DFT-r2SCAN run on TiTaC2 (space group R-3m), (11-20) surface, 7.7 Å film finished: calculated bandgap energy = 0.0 eV
DFT (LDA) run on orthorhombic NbW2(010) (space group Fmmm), 4.5 Å thick film finished: calculated bandgap energy = 0.0 eV
DFT-r2SCAN run on Sr2ZrTiO6 (space group I4/m), (100) surface, 11.2 Å film finished: calculated bandgap energy = 3.4 eV
r²SCAN0 run on trirutile MgBi2O6(100), 7.3 Å thick film finished: calculated bandgap energy = 3.0 eV; vs measured: MgBi2O6 (P42/mnm): optical gap 1.8 eV (at an unstated temperature, on a degenerate n-type polycrystal)